Calculated properties

Ba2SnVO6 in P4/mmm | rSCAN | magnetic moment 0.1 μ_B/atom
indium monoselenide, two-dimensional (2D) nanosheet, biaxial in-plane strain ε = +2% | DFT (PBE) | average electron effective mass 0.17 mₑ
Sc2GaAlO6 in P-6m2 | DFT (LDA) | mean atomic volume 10 A^3/atom
β-AgI in P63mc, started as wurtzite | GFN1-xTB (tight binding) | mean atomic volume 36 A^3/atom; vs measured: volume = 34.03 Å³/atom (diffraction)
W4GaAlC2 in P-6m2 | MACE-MPA-0 (machine-learned potential) | mean atomic volume 13 A^3/atom
MnFe2Ni9 in P-3m1, under biaxial strain of -3% in the (0001) plane | DFT (PBEsol) | electronic DOS in a window of about ±0.4 eV centered on the Fermi energy 0.846 states/eV per atom | spin polarization near EF -30.16 % | highest spin moment of any atom 3.064 Bohr magnetons | strain-induced change in total energy 31.18 meV/atom | mean in-plane stress σ∥ (positive = tensile) -16.76 GPa
TaNb3P4 in C2, under uniaxial strain of -1% in the [100] direction | DFT (LDA) | mean atomic volume 15 A^3/atom
Cu2PbNP in P4/mmm, under 4 GPa | WC | electronic DOS in a window of about ±0.2 eV centered on the Fermi energy 0.539 states/eV per atom
NaCaHfNbO6 in F-43m | hybrid DFT (HSE06) | calculated direct band gap 3.948 eV
MoSeTe, sheet, +1.2% biaxial strain in its plane | DFT (LDA) | lowest zone-center optical phonon frequency (negative if imaginary) 136.5 cm⁻¹
IrHf2NbO8 in Cmm2, +2.4% strain along the [100] axis, no transverse cell relaxation | DFT (LDA) (remark: doubtful) | average electron effective mass 0.63 mₑ
GeSi3C3Sn in C2, under biaxial strain of +3% in the (001) plane | optB88-vdW | average electron effective mass 0.26 mₑ